- film of hexagonal WSe2 (0001) on cubic Ge (100), fit 2: r2SCAN+rVV10 work of separation per unit area 0.371 J/m², shortest distance across the interface 3.02 Å, interfacial dipole energy -0.130 eV
- interface between ErSi and Si (001): r2SCAN interfacial energy per unit area (γ_int) 1.04 J/m²
- film of tetragonal Ti4O5 (001) on tetragonal LaCuOS (001): r2SCAN+rVV10 (remark: this method failed a lab check: work of separation) work of separation per unit area 1.43 J/m²
- junction between PbSnO3 and Pb0.5Ba0.5SnO3, strained to Pb0.5Ba0.5SnO3 (001): a dielectric-dependent hybrid + SOC band offset VBM(PbSnO3) − VBM(Ba0.5Pb0.5SnO3) 0.478 eV, calculated bandgap of PbSnO3 3.04 eV, calculated bandgap of Pb0.5Ba0.5SnO3 3.03 eV
- La0.5Bi0.5Al0.5Sc0.5O3/Sr0.5Pb0.5Sn0.5Ti0.5O3 on K0.5Ag0.5NbO3(001): a dielectric-dependent hybrid + SOC (remark: this method failed a lab check: barrier for electrons) band offset CBM(Sr0.5Pb0.5Sn0.5Ti0.5O3) − CBM(La0.5Bi0.5Al0.5Sc0.5O3) 0.156 eV
- film of cubic ScSb (100) on rhombohedral Bi (01-15), fit 2: r2SCAN+rVV10 work of separation per unit area 0.511 J/m², shortest distance across the interface 3.07 Å, contact potential difference (CPD) 0.285 eV
- film of K2NiF4-type Ba2ZrS4 (001) on monoclinic ScTaO4 (010): r2SCAN+rVV10 work of separation per unit area 1.23 J/m², shortest distance across the interface 2.57 Å, interfacial dipole energy -0.983 eV
- HfSe2/W0.25Mo0.75Se2 van der Waals heterostructure: r2SCAN+rVV10 with HSE06 band edges band offset CBM(HfSe2) − CBM(Mo0.75W0.25Se2) -0.962 eV
- cubic AlAs (110) covered by cubic YZn (110): r2SCAN+rVV10 with HSE06 band edges (remark: this method failed a lab check: a barrier's change between two metals on one substrate) n-type SBH 0.542 eV, p-type SBH 1.44 eV
- film of tetragonal InGaP2 (100) [zincblende (110)] on cubic ZnGa2O4 (110), fit 2: r2SCAN+rVV10 work of separation per unit area 1.28 J/m², shortest distance across the interface 1.96 Å, interfacial dipole energy -0.204 eV
- P6/mmm VB2(10-11) on P63/mmc TlInS2(0001): r2SCAN+rVV10 shortest distance across the interface 2.66 Å, interfacial dipole energy 1.31 eV
- Si0.375Ge0.625/Si0.625Ge0.375 on Ge(001): HSE06 + SOC band offset CBM(Si0.625Ge0.375) − CBM(Si0.375Ge0.625) -0.243 eV, band offset VBM(Si0.375Ge0.625) − VBM(Si0.625Ge0.375) 0.126 eV, calculated bandgap of Si0.375Ge0.625 0.719 eV, calculated bandgap of Si0.625Ge0.375 0.602 eV
- orthorhombic Sr2Ge (001) covered by cubic ErSb (100): r2SCAN+rVV10 with HSE06 band edges (remark: this method failed a lab check: a barrier's change between two metals on one substrate; 4f levels left out) n-type SBH 0.655 eV, p-type SBH 0.129 eV
- TiSi on ZnS(110): r2SCAN interfacial energy per unit area (γ_int) 0.858 J/m²
- rhombohedral InF3 (01-12) covered by hexagonal Cr2AlC (0001), fit 2: r2SCAN+rVV10 with HSE06 band edges (remark: this method failed a lab check: a barrier's change between two metals on one substrate) n-type SBH -0.208 eV, p-type SBH 6.65 eV
- film of hexagonal GaN (10-10) on orthorhombic RuAs2 (010): r2SCAN+rVV10 with HSE06 band edges band offset VBM(GaN) − VBM(RuAs2) -0.780 eV, band offset CBM(GaN) − CBM(RuAs2) 1.42 eV
- film of 3C-Ag (110) on cubic Rb2O (110), fit 3: r2SCAN+rVV10 (remark: this method failed a lab check: work of separation) work of separation per unit area 0.880 J/m²
- P-3m1 PtTe2(0001) on I-42d AgAlSe2(101): r2SCAN+rVV10 (remark: this method failed a lab check: work of separation) work of separation per unit area 0.340 J/m²
- 1L-PdSe2 on a V (110) electrode: r2SCAN+rVV10 (remark: the sheet didn't stay whole) unrelaxed interfacial cleavage energy 5.35 J/m², vertical separation dz at the interface 2.03 Å, WF of the contact 5.01 eV, change in vacuum level upon adsorption of the 2D material 0.168 eV
- film of cubic InAs (100) on tetragonal Cu2ZnSiTe4 (001): r2SCAN+rVV10 work of separation per unit area 1.16 J/m², shortest distance across the interface 2.35 Å, interfacial dipole energy 0.486 eV
- Hf-terminated SrHfO3 (010) (orthorhombic perovskite type) covered by Cr (110): r2SCAN+rVV10 (remark: this method failed a lab check: a work of adhesion's change between two substrates) interface separation energy 1.70 J/m², work of adhesion (lesser of the work of separation and twice the metal surface energy) 1.70 J/m², Young contact angle θY 117 deg
- PbI2/MoSeTe van der Waals heterostructure: HSE06 with r2SCAN's spin-orbit shift calculated bandgap of MoSeTe 1.59 eV, calculated bandgap of PbI2 2.54 eV
- tetragonal Zr2Si (I4/mcm): r2SCAN atomic volume 19.4 Å³ per atom [experimental value: volume = 19.29 Å³/atom (diffraction)]
- 1L-WS2 on a Ni (100) electrode: r2SCAN+rVV10 with HSE06 band edges (remark: this method failed a lab check: a barrier's change between two contacts, against spectra) n-type SBH 0.848 eV, p-type SBH 1.22 eV
- CrY/a-Al2O3: r2SCAN (remark: a learned potential made the glass; this method failed a lab check: effective work function on HfO₂) effective work function (EWF) 3.40 eV
- Zn(0001) on HfO2(210) (polar orthorhombic hafnia structure): r2SCAN+rVV10 film–substrate separation 2.16 Å
- film of body-centered cubic Nb (110) on 4H SiC (10-10): r2SCAN+rVV10 (remark: this method failed a lab check: work of separation) work of separation per unit area 3.92 J/m²
- film of cubic CdTe (110) on tetragonal CuAlSe2 (110): r2SCAN+rVV10 work of separation per unit area 0.315 J/m², shortest distance across the interface 2.69 Å, interfacial dipole energy -0.575 eV
- film of cubic Si (111) on rhombohedral ZnGeO3 (0001): r2SCAN+rVV10 with HSE06 band edges band offset VBM(Si) − VBM(ZnGeO3) 3.58 eV, band offset CBM(Si) − CBM(ZnGeO3) 0.229 eV
- polar orthorhombic ZrO2 (100) covered by body-centered cubic W (100): r2SCAN+rVV10 with HSE06 band edges (remark: this method failed a lab check: a barrier's change between two metals on one substrate) n-type SBH 1.48 eV, p-type SBH 4.02 eV
- film of tetragonal CuAl2 (211) on fcc Cu (100), fit 2: r2SCAN+rVV10 work of separation per unit area 3.21 J/m², shortest distance across the interface 2.32 Å, contact potential difference (CPD) -0.386 eV
- film of β-BaO2H2 (001) on rhombohedral Sb2Te3 (0001): r2SCAN+rVV10 work of separation per unit area 0.268 J/m², shortest distance across the interface 2.99 Å, interfacial dipole energy -0.653 eV